First-principles data

ordered In₀.₄Ga₀.₄Al₀.₂N (Imm2) (+1% equibiaxial strain in (001)) was studied in LDA, where its calculated band gap equals 0.92 eV.
Within HSE06@PBE, an isolated sheet of BiSbSe₃ is found to have a calculated band gap of 1.16 eV.
Within PBEsol, Sn2PO4Cl (Ama2) is found to have a calculated band gap of 2.48 eV.
Within HSE06@PBE, Ba2ZrSnO6 (P4/mmm) (+1.5% biaxial strain in the (100) plane) is found to have a calculated band gap of 3.65 eV. Measurements on unstrained BaZr0.5Sn0.5O3 (alloy, Pm-3m) find a band gap of 4.2 eV (UV-vis diffuse reflectance at room temperature).
Within HSEsol, Pb2SnTiO6 (P4mm) is found to have a calculated band gap of 3.19 eV.
AlVO₄ (P-42₁m) (12 GPa) was studied in PBE0, where its calculated band gap equals 2.81 eV.
MgTaNbO₆ (P-42₁m) was studied in PBE0@PBE, where its calculated band gap equals 5.07 eV.
ordered Hf₀.₅Zr₀.₅O₂ (P2₁/c) (lattice parameters set to HfVO₄ values) was studied in LDA, where its calculated band gap equals 3.96 eV.
Within PBE+D3(BJ), YMoSe₃ (P3m1) (uniaxial ε_[11-20] = +1.5%, ε⊥ = 0) is found to have a calculated band gap of 0.00 eV.
Within LDA, Rb2Te (Fm-3m) (on the lattice of K2Te) is found to have a calculated band gap of 2.00 eV. Measurements on unstrained Rb2Te (phase not stated) find a band gap of 3.3 eV.
Within r2SCAN, a sheet of VZrTiS6 is found to have a calculated band gap of 0.00 eV.
Within PBE0@PBE, β-Si₃N₄ (P6₃/m) ((11-20) biaxial strain, ε∥ = +2.25%, ε⊥ = 0) is found to have a calculated band gap of 6.11 eV. Experiment gives unstrained Si3N4 (amorphous) a band gap of 5.0 eV (approximate value).
Within PBE, alpha-Fe2O3 (R-3c) (remark: doubtful: the run may have ended in a false, metastable or unconverged electronic or spin state) is found to have a calculated band gap of 0.27 eV. When Fe2O3 (R-3c) is measured, the band gap is 2.1 eV (α, corundum type).
Within PBE+D3(BJ), WPtS₂Se₂ (P-3m1) is found to have a calculated band gap of 0.00 eV.
Within PBE, In₂PN (R3m) is found to have a calculated band gap of 0.00 eV.
Within GFN1-xTB (tight binding), WMo3S8 (Cmcm) (remark: doubtful: it relaxed to a cell whose proportions differ from the given one's by over 8%) is found to have a calculated band gap of 1.29 eV.
Within PBEsol, Li₃SbO₄ (I4/mmm) is found to have a calculated band gap of 1.90 eV.
Within PBE, ordered Cd₀.₅Zn₀.₅Br₂ (P2/m) is found to have a calculated band gap of 2.83 eV.
Within SCAN, CoPd₃ (P6₃/mmc) (lattice parameters set to CoNi₃ values) is found to have a calculated band gap of 0.00 eV.
Within r2SCAN, CoAgSi₂ (Pmc2₁) ((100) biaxial strain, ε∥ = -3%, ε⊥ = 0) is found to have a calculated band gap of 0.00 eV.
Within HSE06, ZrSnS₂Se₂ (Pm) (+3.6% equibiaxial strain in (100)) is found to have a calculated band gap of 0.00 eV.
TiGeSi₂N₄O₂ (P1) (uniaxially strained by +2.4% along [010]) was studied in GLLB-SC, where its calculated band gap equals 4.55 eV.
LiCaN (Pnma) (+1% equibiaxial strain in (001)) was studied in HSE06@PBE, where its calculated band gap equals 2.52 eV.
Within TPSS, rutile TiO2 (P42/mnm) (+1.5% biaxial strain in the (110) plane) is found to have a calculated band gap of 2.12 eV. Experiment gives unstrained TiO2 (rutile, P42/mnm) a band gap of 3.0 eV.
ordered ZnTe₀.₂₅S₀.₂₅Se₀.₅ (Pm) was studied in r2SCAN+rVV10, where its calculated band gap equals 1.22 eV.
Within HSEsol, ordered In₀.₈Al₀.₂P₀.₄As₀.₆ (I-4m2) is found to have a calculated band gap of 1.12 eV.
Within HSE06@PBE, ordered W₀.₅Mo₀.₅O₃ (P4cc) (2.5 GPa) is found to have a calculated band gap of 2.51 eV.
Within PBEsol, CsInO₂ (P6₃/mmc) (4 GPa) is found to have a calculated band gap of 2.28 eV.
CeZrNi₄ (F-43m) (uniaxially strained by +3% along [111]) was studied in LAK, where its calculated band gap equals 0.00 eV.
An isolated sheet of HfO₂ (under an in-plane biaxial strain of +2.4%) was studied in HSEsol, where its calculated band gap equals 6.29 eV.
ordered Cd₀.₇₅Zn₀.₂₅Te₀.₅Se₀.₅ (Cmm2) (uniaxial ε_[010] = +1.5%, ε⊥ = 0) was studied in B3LYP, where its calculated band gap equals 1.82 eV.
Within TPSS, Ba2PdO3 (Immm) (+3% biaxial strain in the (001) plane, other dimensions held) (remark: doubtful: the gap is so narrow that the bands may be crossed or inverted) is found to have a calculated band gap of 0.04 eV.